First-principles data

Formula; System; Functional; Calculated E_gap [eV]; observed
pyrochlore silver antimonate; on the r2SCAN structure; G₀W₀@HSE06; 3.24; band gap = 2.3 eV (powder, spectroscopic ellipsometry)